Calculations on CuPt-ordered AsGa2P (+3% uniaxial strain along [0001], other dimensions held) with PBE (remark: without LO-TO splitting) yield a highest-frequency Γ mode without LO–TO splitting of 316 cm-1.

Calculations on half-Heusler GePtTi (+1.6% uniaxial strain along [001]) with PET-OMAD-S (machine-learned potential) (remark: without LO-TO splitting) yield a highest-frequency Γ mode without LO–TO splitting of 245 cm-1.

With SevenNet-0 (machine-learned potential), we obtain for trigonal AsHg2I in P3m1 (remark: without LO-TO splitting) a highest-frequency Γ mode without LO–TO splitting of 97 cm-1.

Calculations on orthorhombic GeSi in Pmma (-1% biaxial strain in the (001) plane) with PET-OMat-S (machine-learned potential) (remark: without LO-TO splitting) yield a highest-frequency Γ mode without LO–TO splitting of 475 cm-1. As measured, Si0.5Ge0.5 (diamond-type random alloy, Fd-3m) has a highest zone-centre phonon of 490 cm⁻¹ (film, 300 K, Raman scattering).

With PET-MAD-S 1.6 (machine-learned potential), we obtain for trigonal Al5GaP6 in P31m (+1.6% biaxial strain in the (0001) plane, other dimensions held) (remark: without LO-TO splitting) a highest-frequency Γ mode without LO–TO splitting of 417 cm-1.

Calculations on Sc2PbSnO6 in R-3 with LDA (remark: without LO-TO splitting) yield a highest-frequency Γ mode without LO–TO splitting of 680 cm-1.

With PET-OMAD-S (machine-learned potential), we obtain for orthorhombic N4Nb3Ta in Pmm2 (remark: without LO-TO splitting) a highest-frequency Γ mode without LO–TO splitting of 661 cm-1.

Calculations on NaCl-type barium monosulfide with r2SCAN (remark: without LO-TO splitting) yield a highest-frequency Γ mode without LO–TO splitting of 148 cm-1. As measured, it has a highest zone-centre phonon of 150 cm⁻¹ (infrared reflection TO mode).

With MACE-MPA-0+D3(BJ) (machine-learned potential), we obtain for wurtzite CdSe in P63mc (-1.5% uniaxial strain along [11-20]) (remark: without LO-TO splitting) a highest-frequency Γ mode without LO–TO splitting of 176 cm-1.

With PBEsol, we obtain for fluorite CdF2 in Fm-3m (-3.6% biaxial strain in the (001) plane, other dimensions held) (remark: without LO-TO splitting) a highest-frequency Γ mode without LO–TO splitting of 357 cm-1. Experiment gives unstrained CdF2 (Fm-3m) a highest zone-centre phonon of 315 cm⁻¹ (300 K, Raman scattering).

Calculations on BaCl2 in Pnma with PBEsol (remark: without LO-TO splitting) yield a highest-frequency Γ mode without LO–TO splitting of 205 cm-1.

With rigid-ion Morse (force field), we obtain for orthorhombic Ba2O9SrZr3 in Pmm2 (remark: doubtful; without LO-TO splitting) a highest-frequency Γ mode without LO–TO splitting of 880 cm-1.

With SevenNet-l3i5 (machine-learned potential), we obtain for orthorhombic CoIrNiW in Pmmm (remark: without LO-TO splitting) a highest-frequency Γ mode without LO–TO splitting of 259 cm-1.

With LDA, we obtain for rutile HfO2 in P42/mnm (remark: without LO-TO splitting) a highest-frequency Γ mode without LO–TO splitting of 817 cm-1. In experiments on HfO2 (P21/c), the highest zone-centre phonon is 773 cm⁻¹ (Raman scattering).

Calculations on BC2N in Pmm2 with PBE (remark: without LO-TO splitting) yield a highest-frequency Γ mode without LO–TO splitting of 1214 cm-1.

Calculations on TiZrO4 in P-4m2 with PBE (remark: without LO-TO splitting) yield a highest-frequency Γ mode without LO–TO splitting of 653 cm-1. As measured, TiZrO4 (alloy, Pbcn) has a highest zone-centre phonon of 799 cm⁻¹ (Raman spectroscopy).